Calculated properties

Task: estimate the AFQMC result for SeZn (structure relaxed at the r²SCAN level).
Answer: cohesive energy per atom 2.88 eV atom⁻¹
In experiments on it, the cohesive energy is 119.2 kcal/mol (atomization energy per formula unit).

Q: What does vdW-DF-cx give for L12 Rh3Sc?
A: The V/N is 14.6 Å^3/atom.
Experimentally, it has a volume of 14.81 Å³/atom (diffraction).

Q: What does r2SCAN+rVV10 with independent particles and HSE06's gap, where absorption reaches 1 per μm give for Br2Hg3Se2 (space group C2/m) (geometry optimized at the r²SCAN+rVV10 level) (remark: by direct transitions alone, 0.48 eV above the indirect gap)?
A: The calculated optical bandgap (Eg^opt) is 2.80 eV.
In the lab, it shows a band gap of 2.22 eV (direct).

Q: What does PBEsol with its own U and V give for ilmenite NiTiO3 (space group R-3) (on the r2SCAN+U structure)?
A: The calculated electronic band gap is 4.23 eV.

Q: What does GGA-PBE give for Al2Mg3O12Si3 (space group Ia-3d)?
A: The G_iso is 81.7 GPa, the effective isotropic Young modulus Y is 209 GPa, the ν_iso is 0.277, the elastic tensor component C11 is 267 GPa, the elastic tensor component C12 is 100 GPa and the elastic tensor component C13 is 100 GPa.
Experiment gives it a shear modulus of 89 GPa (pyrope, garnet, single crystal, 298 K), a Poisson's ratio of 0.28 (pyrope garnet), a C11 of 296.2 GPa (pyrope, garnet, single crystal, 298 K) and a C12 of 117 GPa (pyrope, garnet, single crystal, 298 K).

Q: What does PET-MAD (a learned potential that was trained on r2SCAN), at its own relaxed structure and not DFT's give for Pd2Ga (space group Pnma)?
A: The formation energy from the elements is -0.66 eV atom⁻¹.
In the lab, it shows a formation enthalpy of -193 kJ/mol (give or take 0.021, by high-temperature direct synthesis calorimetry).

Task: estimate the r2SCAN0 result for Bi3ClO4 (space group C2/c).
Answer: length of lattice vector a 19.408 Å, cell length b 5.646 Å, c-axis length 5.707 Å and lattice angle β 104.81 degrees

Q: What does revPBE give for CsCl-type CoTi?
A: The length of lattice vector a is 3.006 Å.
When CoTi (Pm-3m) is measured, a = 2.991 Å.

Q: What does GGA-PBEsol give for monoclinic Bi2O3?
A: The length of lattice vector a is 5.856 Å, the cell length b is 8.097 Å and the lattice angle β is 112.37 degrees.
When Bi2O3 (P21/c) is measured, a = 5.849, b = 8.164, c = 7.504 Å (alpha, monoclinic, 300 K, synchrotron powder XRD, on the paper's own axes).

Task: estimate the RPBE result for zinc-blende CdSe.
Answer: V/N 31.0 Å^3/atom
In the lab, CdSe (P63mc) shows a volume of 28.05 Å³/atom (diffraction).

Q: What does DFT-LDA give for layered perovskite La2O7Ti2 (space group P2_1)?
A: The V/N is 12.1 Å^3/atom.
In the lab, it shows a volume of 12.65 Å³/atom (diffraction).

Q: What does HSEsol give for CrO4Y (space group I4_1/amd)?
A: The formation energy from the elements is -2.67 eV atom⁻¹.

Task: estimate the r2SCAN0 result for diopside (CaMgSi2O6) (space group C2/c).
Answer: calculated electronic band gap 8.34 eV

Q: What does HSE06+D3 give for PdCrO2 (space group R-3m)?
A: The elastic tensor component C33 is 612 GPa, the elastic tensor component C44 is 51.3 GPa and the elastic tensor component C66 is 86.8 GPa.

Task: estimate the DFT-LDA result for cubic GeO3Sr.
Answer: static εr 21.1
As measured, it has a static permittivity of 100 (perovskite, approximate, powder compact, capacitance at 100 kHz, decompressed high-pressure phase, far-IR reflectivity and capacitance).

Task: estimate the vdW-DF2 result for AsIn (remark: without LO-TO splitting).
Answer: highest-frequency Γ mode without LO–TO splitting 181 cm-1
In the lab, it shows a highest zone-centre phonon of 218.7 cm⁻¹ (zinc blende, 300 K, micro-Raman backscattering).

Q: What does r2SCAN+rVV10 give for L12 Pd3Sn?
A: The length of lattice vector a is 3.984 Å.
Experimentally, Pd3Sn (Pm-3m) has a = 3.97 Å (cubic (fcc)).

Q: What does vdW-DF-cx give for rhombohedral B4C (space group R-3m)?
A: The elastic tensor component C33 is 514 GPa, the elastic tensor component C44 is 138 GPa and the elastic tensor component C66 is 186 GPa.

Q: What does BEEF-vdW give for chalcopyrite CuInTe2?
A: The length of lattice vector a is 6.353 Å and the c-axis length is 12.767 Å.
Experimentally, it has a = 6.179, c = 12.36 Å.

Q: What does RPBE give for α-quartz GeO2 (space group P3121)?
A: The length of lattice vector a is 5.191 Å and the c-axis length is 5.839 Å.
Experiment gives it a = 4.987, c = 5.652 Å (alpha-quartz type, 300 K, diffraction).

Q: What does r2SCAN-L give for Ni3S2 (space group R32)?
A: The formation energy from the elements is -0.38 eV atom⁻¹.
In experiments on it, the formation enthalpy is -48.5 kcal/mol (heazlewoodite).

Q: What does HSE give for monoclinic GeP (space group C2/m) (remark: it relaxed far from the starting structure)?
A: The formation energy from the elements is -0.03 eV atom⁻¹.
In experiments on GeP (C2/m), the formation enthalpy is -21 kJ/mol (298.15 K).

Task: estimate the LAK result for BGO (Bi4Ge3O12).
Answer: bulk modulus B0 60 GPa

Q: What does r2SCAN0 give for Cr2N (space group P-31m)?
A: The m_spin(Cr) is 2.76 μ_B.